Simulation summary

* Cs₃Sb₂Br₉ (cesium antimony bromide) in No. 164: r2SCAN0 enthalpy of formation -1.38 eV/atom
* SrBi₂Nb₂O₉ (strontium bismuth niobate) in No. 36: revPBE+D3 enthalpy of formation -2.24 eV/atom
* LaIn₃ in No. 221: PBE0 enthalpy of formation -0.60 eV/atom; vs measured: formation enthalpy = -0.542 eV/atom (AuCu3 type, 298 K, calorimetry)
* YbCl₂ (ytterbium(II) chloride) in No. 61: hybrid DFT (HSE06) computed smallest direct band-gap energy Eg,dir 3.40 eV
* Na₂Be₄(B₂O₅)(BO₃)₂ in No. 1, structure relaxed at the r²SCAN level: hybrid DFT (HSE06) computed band gap 6.85 eV
* RbBiGeS4 in P21/c: PBE+D3 V/N 26.7 Å^3/atom; vs measured: volume = 27.41 Å³/atom (153 K, diffraction)
* C40 niobium disilicide in No. 180: HSEsol enthalpy of formation -0.68 eV/atom; vs measured: formation enthalpy = -138.1 kJ/mol, or -0.4771 eV/atom (hexagonal, 298 K)
* elpasolite cesium sodium bismuth chloride: hybrid DFT (HSE06) enthalpy of formation -1.72 eV/atom
* NH₄Cl (ammonium chloride) in No. 215: revPBE a 3.984 Å
* C14 ScFe₂: vdW-DF2 spin magnetic moment of Sc 0.43 μB, spin magnetic moment of Fe 1.77 μB
* C16 Zr₂Ni: PBE+D3 modulus of elasticity in shear (isotropic) 24.4 GPa, aggregate Young's modulus 68.8 GPa, isotropic Poisson's ratio 0.411, C11 176 GPa, C12 131 GPa, C13 92.9 GPa; vs measured: C11 = 154.77 GPa (single crystal, 293 K), C12 = 128.2 GPa (single crystal, 293 K), C13 = 85.7 GPa (single crystal, 293 K); Zr2Ni (I4/mcm): Young's modulus = 76.82 GPa (polycrystal, film, nanoindentation)
* cubic STO: PBEsol, harmonic, on the crystal relaxed again in that (remark: without LO-TO splitting) maximum zone-center phonon frequency (no LO-TO splitting) 533 1/cm; vs measured: highest zone-centre phonon = 544 cm⁻¹ (cubic perovskite, single crystal, 300 K, infrared ellipsometry)